Simulation summary

GGA-PBEsol gives SrCdF4 (space group R-3m) (remark: doubtful) a c-axis lattice parameter of 19.22 angstrom. r²SCAN gives GaBP2 (space group R3m) (under biaxial strain of -4.5% in the (0001) plane) (remark: without LO-TO splitting) a highest optical phonon frequency at Γ of 736 cm⁻¹. SevenNet-l3i5 (machine-learned potential) gives Y2PtZn (space group P4/mmm) (under biaxial strain of +1% in the (001) plane) (remark: without LO-TO splitting) a highest optical phonon frequency at Γ of 175 cm⁻¹. Experiment gives ThIr5 (P6/mmm) a volume of 17.51 Å³/atom (diffraction). r²SCAN gives CaCu5-type ThIr5 a mean atomic volume of 17.6 Å^3/atom. GGA-PBEsol gives Mn2Cu3Ni3 (space group P-4m2) (remark: doubtful) an average DOS within approximately ±0.2 eV of the Fermi level of 0.283 states/eV per atom and a near-E_F spin polarization of 50.88 %. rev-vdW-DF2 predicts that PbSiAs2 (space group R3m) has a mean atomic volume of 29.1 Å^3/atom. GGA-PBE predicts that CaZnSeTe (space group R3m) has a mean atomic volume of 26.0 Å^3/atom. GGA-PBE predicts that Ga4AsP3 (space group P-43m) (uniaxial strain ∥ [110]: -2.4%) has a harmonic mean of the directional hole effective masses of 0.170 mₑ, an elastic strain energy of 5.212 meV per atom and a uniaxial stress (tension positive) of -3.159 GPa. PET-OMat-S (machine-learned potential) predicts that Al2PAs (space group R3m) has a lowest zone-center optical phonon frequency (negative if imaginary) of 86.37 cm⁻¹. GGA-PBE gives MnMgSe2 (space group R3m) (remark: not the ground state) a harmonic mean of the directional hole effective masses of 0.324 mₑ and a highest spin moment of any atom of 4.244 μB. revTPSS predicts that rock-salt lead monoselenide (space group Fm-3m) (under biaxial strain of +1% in the (001) plane) has a lowest zone-center optical phonon frequency (negative if imaginary) of 44.78 cm⁻¹. optB88-vdW gives BaSrTi2O6 (space group Fm-3m) (remark: doubtful) a harmonic mean of the directional hole effective masses of 1.146 mₑ. PBE+U gives Fe2HgN2O8 (space group Fddd) a highest spin moment of any atom of 3.740 μB. PET-MAD-S 1.6 (machine-learned potential) gives SrCaPI (space group P4/mmm) a mean atomic volume of 31.2 Å^3/atom. PET-OMAD-S (machine-learned potential) gives ZrTi2NbSi8 (space group Pm) (+2% uniaxial strain along [100]) an elastic strain energy of 3.036 meV per atom and a uniaxial stress (tension positive) of 3.329 GPa. SevenNet-l3i5 (machine-learned potential) predicts that Ru2CoNiSi8 (space group R3m) (remark: without LO-TO splitting) has a highest optical phonon frequency at Γ of 416 cm⁻¹. GGA-PBE gives Ga2BAs3 (space group Imm2) (under biaxial strain of -2% in the (010) plane) a lattice parameter a of 3.744 angstrom, a lattice parameter b of 11.64 angstrom, a c-axis lattice parameter of 5.402 angstrom, a ρ of 5.291 g/cc, a mean distance to the closest neighbouring atom of 2.216 angstrom and a minimum distance from As to its nearest neighbors of 2.088 angstrom. GGA-PBEsol gives Ta2HfC3 (space group Immm) an average DOS within approximately ±0.2 eV of the Fermi level of 0.278 states/eV per atom. rigid-ion Morse (force field) predicts that forsterite (dimagnesium silicate) (uniaxial strain ∥ [100]: -4.5%) has an elastic strain energy of 10.33 meV per atom and a uniaxial stress (tension positive) of -7.069 GPa. MACE-MPA-0 (machine-learned potential) predicts that Zr6CoAlSb (space group P-62c) (remark: doubtful: it relaxed to a cell whose proportions differ from the given one's by over 8%) has a mean atomic volume of 20.6 Å^3/atom. GGA-PBEsol predicts that Ta6NbC7 (space group Immm) (under biaxial strain of -1% in the (001) plane) has an average DOS within approximately ±0.4 eV of the Fermi level of 0.312 states/eV per atom, an elastic strain energy of 5.067 meV per atom and an average in-plane stress (σ_xx + σ_yy)/2 (tensile > 0) of -7.436 GPa. GGA-PBE gives KSrLaWO6 (space group F-43m) a lattice parameter a of 8.605 angstrom, a ρ of 5.686 g/cc and a mean distance to the closest neighbouring atom of 2.204 angstrom. As measured, VN (Fm-3m) has a Poisson's ratio of 0.256 (film, VRH average of measured elastic constants). As measured, VN (NaCl type, Fm-3m) has a Debye temperature of 527 K (298 K, diffraction, X-ray Debye-Waller factors). PET-MAD-S 1.6 (machine-learned potential) predicts that VN (space group P63mc) has an elastic tensor component C44 of 44.56 GPa, a ν_H of 0.418, a longitudinal sound speed in the polycrystalline material of 7.423 km s⁻¹, a polycrystalline transverse sound velocity of 2.785 km s⁻¹ and a Debye temperature from elastic wave velocities of 427.5 K. r²SCAN predicts that Zr2Nb3C2N3 (space group R3m) has an average DOS within approximately ±0.2 eV of the Fermi level of 0.327 states/eV per atom.